We ran r2SCAN on lithium pentaferrite (LiFe5O8) (space group P1, #1) and found that its maximum magnetic moment on an individual atom is 3.53 μB, its μ_0M_s is 0.00 T and its magnetic energy difference ΔE = E_other − EFM (lowest-energy other order) is -446 meV per magnetic atom. As measured, LiFe5O8 (spinel) has a saturation magnetisation of 0.375 T.

When TlBiCu2O4 (space group Imm2, #44) is calculated with r2SCAN+rVV10, the maximum magnetic moment on an individual atom is 0.55 μB, the μ_0M_s is 0.00 T and the magnetic energy difference ΔE = E_other − EFM (lowest-energy other order) is -71 meV per magnetic atom.

We ran PBE+U on Cr3O5 (space group C2/c, #15) and found that its maximum magnetic moment on an individual atom is 2.29 μB, its μ_0M_s is 1.14 T, its absolute value of the spin polarization at EF is 100 % and its magnetic energy difference ΔE = E_other − EFM (lowest-energy other order) is 24 meV per magnetic atom.

When Cs2NiI4 (space group I4/mmm, #139) is calculated with r2SCAN+U, the maximum magnetic moment on an individual atom is 1.53 μB, the μ_0M_s is 0.00 T and the magnetic energy difference ΔE = E_other − EFM (lowest-energy other order) is -118 meV per magnetic atom.

We ran r2SCAN+U on Sr3Fe2O5Cl2 (space group I4/mmm) and found that its maximum magnetic moment on an individual atom is 3.76 μB, its μ_0M_s is 0.00 T and its magnetic energy difference ΔE = E_other − EFM (lowest-energy other order) is -298 meV per magnetic atom. In the lab, it shows an ordered moment of 4.4 μB (for Fe, neutron powder diffraction at low temperature).

We ran r2SCAN+U on Cs4Mn3V4O15 (space group R3, #146) (remark: the magnetic order is undecided) and found that its maximum magnetic moment on an individual atom is 4.18 μB, its μ_0M_s is 0.11 T and its magnetic energy difference ΔE = E_other − EFM (lowest-energy other order) is -1 meV per magnetic atom.

When BaNbN2 (space group P4/nmm, #129) is calculated with r2SCAN, the maximum magnetic moment on an individual atom is 0.07 μB, the μ_0M_s is 0.06 T, the absolute value of the spin polarization at EF is 19 % and the magnetic energy difference ΔE = E_other − EFM (lowest-energy other order) is 1 meV per magnetic atom.

When Cr2VO6 (space group P42/mnm, #136) is calculated with r2SCAN, the maximum magnetic moment on an individual atom is 2.01 μB, the μ_0M_s is 0.68 T, the absolute value of the spin polarization at EF is 100 % and the magnetic energy difference ΔE = E_other − EFM (lowest-energy other order) is 76.2 meV per magnetic atom.

When MnTc(BO3)2 (space group R-3, #148) is calculated with r2SCAN+U, the maximum magnetic moment on an individual atom is 4.27 μB, the μ_0M_s is 0.24 T and the magnetic energy difference ΔE = E_other − EFM (lowest-energy other order) is -77.5 meV per magnetic atom.

When L12 MnNi3 (space group Pm-3m, #221) is calculated with r2SCAN, the maximum magnetic moment on an individual atom is 3.54 μB, the μ_0M_s is 1.45 T, the absolute value of the spin polarization at EF is 30 % and the magnetic energy difference ΔE = E_other − EFM (lowest-energy other order) is 115.1 meV per magnetic atom. In experiments on it, the ordered moment is 3.15 μB (for Mn, atomically ordered alloy, approximate value) and the saturation magnetisation is 1.13 T (aged for maximum atomic ordering, approximate value).

We ran r2SCAN+U on Li2Fe3SbO8 (space group Cc, #9) (remark: the magnetic order is undecided) and found that its maximum magnetic moment on an individual atom is 3.98 μB, its μ_0M_s is 0.39 T and its magnetic energy difference ΔE = E_other − EFM (lowest-energy other order) is -69 meV per magnetic atom.

When EuRhGe (space group I41md) is calculated with r2SCAN, the maximum magnetic moment on an individual atom is 6.72 μB, the μ_0M_s is 0.00 T, the absolute value of the spin polarization at EF is 0.0 % and the magnetic energy difference ΔE = E_other − EFM (lowest-energy other order) is -12.6 meV per magnetic atom.

We ran r2SCAN on double perovskite cesium sodium iron chloride and found that its maximum magnetic moment on an individual atom is 4.01 μB, its μ_0M_s is 0.00 T and its magnetic energy difference ΔE = E_other − EFM (lowest-energy other order) is -6 meV per magnetic atom. In experiments on it, the ordered moment is 3.4 μB (for Fe, 1.5 K, neutron powder diffraction).

When Rh2VSi (space group I4/mmm) is calculated with PBE, the maximum magnetic moment on an individual atom is 0.89 μB, the μ_0M_s is 0.24 T, the absolute value of the spin polarization at EF is 75 % and the magnetic energy difference ΔE = E_other − EFM (lowest-energy other order) is 9.8 meV per magnetic atom.

When Ra2HfWO6 (space group I4/mmm, #139) is calculated with r2SCAN+U, the maximum magnetic moment on an individual atom is 0.92 μB, the μ_0M_s is 0.00 T and the magnetic energy difference ΔE = E_other − EFM (lowest-energy other order) is -56 meV per magnetic atom.

We ran r2SCAN on TlOs2VO8 (space group C2, #5) and found that its maximum magnetic moment on an individual atom is 0.90 μB, its μ_0M_s is 0.00 T and its magnetic energy difference ΔE = E_other − EFM (lowest-energy other order) is -88.5 meV per magnetic atom.